Calculated properties

1. ScTiCu<sub>4</sub>GaAl in P4/mmm, no. 123: PET-OMAD-S (machine-learned potential) C44 70.80 GPa, Hill-averaged Poisson ratio 0.336, longitudinal wave velocity of the polycrystalline aggregate 5.110 km s⁻¹, polycrystalline transverse sound velocity 2.539 km s⁻¹, Debye temperature from elastic constants 354.4 K
2. cesium magnesium arsenide (CsMgAs) in P4/nmm, no. 129: PET-OMAD-S (machine-learned potential) C44 12.01 GPa, Hill-averaged Poisson ratio 0.214, longitudinal wave velocity of the polycrystalline aggregate 3.152 km s⁻¹, polycrystalline transverse sound velocity 1.901 km s⁻¹, Debye temperature from elastic constants 201.5 K
3. Cs<sub>2</sub>SN<sub>2</sub> in R-3m, no. 166: PET-MAD-S 1.6+D3(BJ) (machine-learned potential) C44 8.19 GPa, Hill-averaged Poisson ratio 0.258, longitudinal wave velocity of the polycrystalline aggregate 2.795 km s⁻¹, polycrystalline transverse sound velocity 1.596 km s⁻¹, Debye temperature from elastic constants 171.5 K
4. intermetallic RhCu<sub>2</sub>In in I-4m2, no. 119: MACE-MPA-0 (machine-learned potential) C44 62.18 GPa, Hill-averaged Poisson ratio 0.355, longitudinal wave velocity of the polycrystalline aggregate 4.320 km s⁻¹, polycrystalline transverse sound velocity 2.047 km s⁻¹, Debye temperature from elastic constants 279.4 K
5. intermetallic VPtGa<sub>2</sub> in P4/mmm, no. 123: PET-OMat-S (machine-learned potential) C44 43.70 GPa, Hill-averaged Poisson ratio 0.377, longitudinal wave velocity of the polycrystalline aggregate 4.298 km s⁻¹, polycrystalline transverse sound velocity 1.907 km s⁻¹, Debye temperature from elastic constants 261.2 K
6. Ba2PtSe in R-3m: PET-OMat-S+D3(BJ) (machine-learned potential) C44 30.59 GPa, Hill-averaged Poisson ratio 0.289, longitudinal wave velocity of the polycrystalline aggregate 3.146 km s⁻¹, polycrystalline transverse sound velocity 1.714 km s⁻¹, Debye temperature from elastic constants 175.1 K
7. intermetallic Y<sub>2</sub>ZnNi<sub>3</sub> in R-3m, no. 166: PET-OMat-S (machine-learned potential) C44 22.96 GPa, Hill-averaged Poisson ratio 0.340, longitudinal wave velocity of the polycrystalline aggregate 4.577 km s⁻¹, polycrystalline transverse sound velocity 2.256 km s⁻¹, Debye temperature from elastic constants 298.1 K
8. rubidium scandium chloride (Rb<sub>2</sub>ScCl<sub>5</sub>) in P4/mmm, no. 123: PET-OMat-S (machine-learned potential) C44 1.34 GPa, Hill-averaged Poisson ratio 0.334
9. Ca<sub>2</sub>SbBr in P4/mmm, no. 123: SOGGA C44 15.52 GPa, Hill-averaged Poisson ratio 0.249, longitudinal wave velocity of the polycrystalline aggregate 4.061 km s⁻¹, polycrystalline transverse sound velocity 2.349 km s⁻¹, Debye temperature from elastic constants 251.4 K
10. O6Rb4SSe in No. 156: SevenNet-0 (machine-learned potential) C44 1.40 GPa, maximum zone-centre vibrational frequency of the computational cell 861.4 cm^-1, Hill-averaged Poisson ratio 0.382, longitudinal wave velocity of the polycrystalline aggregate 2.718 km s⁻¹, polycrystalline transverse sound velocity 1.187 km s⁻¹, Debye temperature from elastic constants 141.8 K
11. intermetallic RhSn<sub>2</sub> in Fm-3m, no. 225: r²SCAN C44 32.29 GPa, Hill-averaged Poisson ratio 0.364, longitudinal wave velocity of the polycrystalline aggregate 4.249 km s⁻¹, polycrystalline transverse sound velocity 1.966 km s⁻¹, Debye temperature from elastic constants 237.6 K
12. Hg4S2SeTe in I-42m: GGA-PBEsol C44 17.46 GPa, Hill-averaged Poisson ratio 0.382, longitudinal wave velocity of the polycrystalline aggregate 2.992 km s⁻¹, polycrystalline transverse sound velocity 1.310 km s⁻¹, Debye temperature from elastic constants 144.4 K
13. scandium indium aluminum nitride (Sc<sub>4</sub>In<sub>2</sub>AlN<sub>7</sub>) in R3m, no. 160: PET-MAD-S 1.6+D3(BJ) (machine-learned potential) C44 126.5 GPa, Hill-averaged Poisson ratio 0.231, longitudinal wave velocity of the polycrystalline aggregate 8.357 km s⁻¹, polycrystalline transverse sound velocity 4.945 km s⁻¹, Debye temperature from elastic constants 731.6 K
14. intermetallic TaAuPtPd in I-4m2, no. 119: SevenNet-0 (machine-learned potential) C44 73.20 GPa, Hill-averaged Poisson ratio 0.402, longitudinal wave velocity of the polycrystalline aggregate 4.212 km s⁻¹, polycrystalline transverse sound velocity 1.703 km s⁻¹, Debye temperature from elastic constants 226.7 K
15. magnesium zinc mercury sulfide (MgZnHg<sub>2</sub>S<sub>4</sub>) in I-42m, no. 121: PET-OMAD-S (machine-learned potential) C44 28.21 GPa, Hill-averaged Poisson ratio 0.359, longitudinal wave velocity of the polycrystalline aggregate 3.951 km s⁻¹, polycrystalline transverse sound velocity 1.852 km s⁻¹, Debye temperature from elastic constants 218.5 K
16. B11 TiAu: PET-OMAD-S (machine-learned potential) C44 101.5 GPa, Hill-averaged Poisson ratio 0.300, longitudinal wave velocity of the polycrystalline aggregate 4.412 km s⁻¹, polycrystalline transverse sound velocity 2.357 km s⁻¹, Debye temperature from elastic constants 308.5 K
17. Rh2B3 in P63/mmc: PET-OMat-S (machine-learned potential) C44 110.7 GPa, Hill-averaged Poisson ratio 0.361, longitudinal wave velocity of the polycrystalline aggregate 6.614 km s⁻¹, polycrystalline transverse sound velocity 3.085 km s⁻¹, Debye temperature from elastic constants 484.4 K
18. intermetallic MoAu<sub>2</sub>Ag in P4/mmm, no. 123: MACE-MPA-0 (machine-learned potential) C44 55.86 GPa, Hill-averaged Poisson ratio 0.369, longitudinal wave velocity of the polycrystalline aggregate 3.773 km s⁻¹, polycrystalline transverse sound velocity 1.719 km s⁻¹, Debye temperature from elastic constants 223.9 K
19. scandium tin oxide (ScSnO<sub>2</sub>) in R-3m, no. 166: SevenNet-0 (machine-learned potential) C44 13.82 GPa, Hill-averaged Poisson ratio 0.314, longitudinal wave velocity of the polycrystalline aggregate 4.833 km s⁻¹, polycrystalline transverse sound velocity 2.518 km s⁻¹, Debye temperature from elastic constants 337.0 K
20. magnesium mercury zinc oxide (MgHg<sub>2</sub>Zn<sub>3</sub>O<sub>6</sub>) in P3m1, no. 156: GGA-PBEsol C44 13.01 GPa, Hill-averaged Poisson ratio 0.412, longitudinal wave velocity of the polycrystalline aggregate 4.429 km s⁻¹, polycrystalline transverse sound velocity 1.710 km s⁻¹, Debye temperature from elastic constants 243.3 K
21. GaN in Cmc21: GGA-PBEsol C44 91.78 GPa, Hill-averaged Poisson ratio 0.260, longitudinal wave velocity of the polycrystalline aggregate 7.370 km s⁻¹, polycrystalline transverse sound velocity 4.200 km s⁻¹, Debye temperature from elastic constants 618.2 K [measured: GaN (P63mc): Poisson's ratio 0.183 (298 K), longitudinal speed of sound 7.8 km/s (from the single-crystal elastic constants), transverse speed of sound 4.444 km/s (single crystal, average of measured single-crystal elastic constants); GaN (wurtzite, P63mc): Debye temperature 600 K]
22. In<sub>4</sub>GaAs<sub>3</sub>Sb<sub>2</sub> in R3m, no. 160: optB88-vdW C44 19.18 GPa, Hill-averaged Poisson ratio 0.298, empirically estimated Vickers hardness 3.026 GPa, longitudinal wave velocity of the polycrystalline aggregate 3.648 km s⁻¹, polycrystalline transverse sound velocity 1.957 km s⁻¹, Debye temperature from elastic constants 205.7 K
23. potassium peroxydicarbonate in R-3c, no. 167: SevenNet-l3i5 (machine-learned potential) C44 8.80 GPa, Hill-averaged Poisson ratio 0.306, longitudinal wave velocity of the polycrystalline aggregate 3.813 km s⁻¹, polycrystalline transverse sound velocity 2.016 km s⁻¹, Debye temperature from elastic constants 250.9 K
24. intermetallic Mn<sub>2</sub>RuAl<sub>3</sub> in P4/mmm, no. 123: r²SCAN (remark: doubtful) C44 117.1 GPa, Hill-averaged Poisson ratio 0.225, longitudinal wave velocity of the polycrystalline aggregate 6.489 km s⁻¹, polycrystalline transverse sound velocity 3.863 km s⁻¹, Debye temperature from elastic constants 533.7 K